When CsErSe4 (P4/nbm) is calculated with hybrid DFT (HSE06) (remark: not the ground state), the largest spin moment on one atom is 2.999 μB. We ran DFT-PBE on Cr4Ta4Si7 (#139) and found that its largest spin moment on one atom is 0.000 μB. We ran AM05 on NiTe (#194) (on the lattice of TiTe) and found that its largest spin moment on one atom is 0.000 μB. When La2FeScO6 (P4/mmm) (at 5 GPa) is calculated with DFT-PBEsol (remark: doubtful), the largest spin moment on one atom is 2.183 μB. When Mn2NCl (P-4m2) is calculated with DFT-PBEsol (remark: doubtful), the largest spin moment on one atom is 2.483 μB. We ran hybrid DFT (HSE06) on Ge2VSbTe5 (P3m1) (-2.25% biaxial strain in the (0001) plane) (remark: doubtful: the run may have ended in a false, metastable or unconverged electronic or spin state) and found that its largest spin moment on one atom is 2.466 μB. When CeAgCuGe2 (I-4m2) (+1% biaxial strain in the (001) plane, other dimensions held) is calculated with DFT-PBEsol, the largest spin moment on one atom is 0.739 μB. We ran HSEsol on Nb4MnS8 (P63/mmc) (remark: not the ground state) and found that its largest spin moment on one atom is 3.908 μB. Experiment gives Mn0.25NbS2 (alloy) an ordered moment of 3.4 μB (for Mn, 4.2 K). We ran DFT (LDA) on NiClBr (#160) and found that its largest spin moment on one atom is 1.376 μB. When LiCrSi2O6 (#15) (spins alternating (001) planes) is calculated with DFT-PBE, the largest spin moment on one atom is 2.333 μB and the energy relative to the ferromagnetic start is -6.67 meV per Cr atom. As measured, LiCrSi2O6 (monoclinic pyroxene, low-temperature, P21/c) has an ordered moment of 2.06 μB (powder, for Cr, neutron diffraction). When Cu2SeSO8 (Amm2) is calculated with DFT-PBEsol, the largest spin moment on one atom is 0.641 μB. When MnSnO3 (R3c) is calculated with WC, the largest spin moment on one atom is 3.918 μB. We ran DFT (r2SCAN) on Ag2MnSiO5 (P4/nmm) and found that its largest spin moment on one atom is 3.730 μB. When Rb2SrV2O7 (#139) is calculated with PBE+U, the largest spin moment on one atom is 0.000 μB. When K6V6NiO14 (#148) is calculated with DFT (r2SCAN), the largest spin moment on one atom is 1.640 μB. When CoCO3 (#167) (spins ferromagnetic) is calculated with TPSS, the largest spin moment on one atom is 2.654 μB.